Task: estimate the r2SCAN meta-GGA result for K2Ag2SeTe (P-6m2) (remark: doubtful: the gap is so narrow that the bands may be inverted).
Answer: electron effective mass 0.10 m₀

Task: estimate the AM05 result for ordered Ta0.5Nb0.5 (Cmme, #67).
Answer: calculated bandgap energy 0.00 eV

Q: What does HISS give for FeRuRhGe (F-43m)?
A: The mean atomic volume is 13.2 Å³/atom.

Task: estimate the DFT (PBEsol) result for Ba3MgZn2Cu6 (C2/m).
Answer: G_Hill 20.63 GPa, VRH-averaged elastic modulus E 54.16 GPa, maximum zone-centre vibrational frequency of the computational cell 306.0 cm-1, mixing enthalpy with respect to R-3m BaMgCu2 and R-3m BaZnCu2 6.155 meV/atom, Poisson's ratio (Voigt–Reuss–Hill average) 0.313 and longitudinal sound velocity vl (polycrystalline) 3.585 km/s

Task: estimate the LAK result for AuPd (Pmmn).
Answer: mean atomic volume 17.7 Å³/atom

Task: estimate the DFT-LDA result for BN (P-6m2) (+0.5% uniaxial strain along [0001]).
Answer: mean atomic volume 8.7 Å³/atom
As measured, unstrained BN (F-43m) has a volume of 5.91 Å³/atom (diffraction).

Task: estimate the DFT-LDA result for Mg3Ca (Pm-3m) (on the lattice of Mg3Y) (remark: doubtful).
Answer: average Fermi velocity 6.967 10⁵ m/s

Q: What does DFT (PBEsol) give for La4NiPt3Si4 (C2, #5) (P = 1 GPa) (remark: without LO-TO splitting)?
A: The highest phonon wavenumber at q = 0 (without LO–TO splitting) is 348 cm-1.

Task: estimate the DFT (PBEsol) result for HgGaAlTe3Se (P1, #1).
Answer: bulk modulus K 32 GPa

Q: What does TPSS give for CsLaLuF7 (Amm2) (remark: doubtful)?
A: The directionally averaged hole effective mass (harmonic mean) is 5.867 m₀.

Q: What does DFT (PBEsol) give for MnCoNi10 (C2/m, #12)?
A: The density of states N(E) averaged over approximately EF ± 0.4 eV is 1.263 states/eV per atom, the spin polarization P close to the Fermi level is -45.74 %, the G_Hill is 111.9 GPa, the VRH-averaged elastic modulus E is 287.9 GPa, the maximum zone-centre vibrational frequency of the computational cell is 310.2 cm-1 and the max. atomic spin moment ms is 3.042 μB.

Task: estimate the HSE06 hybrid DFT result for RuCuAl4 (R-3m, #166).
Answer: density of states N(E) averaged over approximately EF ± 0.2 eV 0.300 states/eV per atom

Q: What does SOGGA11 give for Rb2AuCuSe2 (C2/m, #12)?
A: The mean atomic volume is 43.0 Å³/atom.

Task: estimate the vdW-DF3-opt1 result for K2HfF4BrCl (Cm, #8).
Answer: mean atomic volume 20.4 Å³/atom

Task: estimate the r2SCAN+SOC result for HfMoGe (Pnma) (+4.5% biaxial strain in the (100) plane).
Answer: calculated bandgap energy 0.00 eV

Task: estimate the r2SCAN meta-GGA result for FeRu3Ga12 (Amm2) (+1.2% biaxial strain in the (001) plane).
Answer: frequency of the lowest Γ-point optical mode (negative values denote imaginary frequencies) 65.28 cm-1

Q: What does HSE06 hybrid DFT give for W8Al3B (P422)?
A: The longitudinal sound velocity vl (polycrystalline) is 5.473 km/s, the transverse sound velocity vt of the polycrystalline aggregate is 2.975 km/s and the θD from elastic constants is 406.2 K.

Q: What does HSE06 hybrid DFT give for Ti3Al (P63/mmc)?
A: The mean atomic volume is 16.4 Å³/atom.
As measured, it has a volume of 16.72 Å³/atom (300 K, diffraction).

Task: estimate the r2SCAN meta-GGA result for WMoPtAl (F-43m, #216).
Answer: D_calc 13.70 g/cc, average nearest-neighbor distance 2.703 Å, a-axis length 6.243 Å and Pt-site bond length averaged over the 8 nearest neighbours 2.703 Å

Q: What does EV93 give for PbMg2H6 (P4/mmm, #123)?
A: The electron effective mass is 0.45 m₀.

Task: estimate the DFT-LDA result for AuIn (Pm-3m).
Answer: calculated bandgap energy 0.00 eV
Experiment gives AuIn (phase not stated) a band gap of 0 eV (a metal, no gap).

Task: estimate the HSE06 hybrid DFT result for ordered Cd0.125Hg0.5Zn0.375Se (R3m, #160).
Answer: electron effective mass 0.06 m₀

Task: estimate the r2SCAN meta-GGA result for CdBeZn2O4 (I-42m, #121).
Answer: mean atomic volume 11.1 Å³/atom

Q: What does vdW-DF2 give for Rb2Li2HfSe4 (C222, #21)?
A: The directionally averaged hole effective mass (harmonic mean) is 1.027 m₀.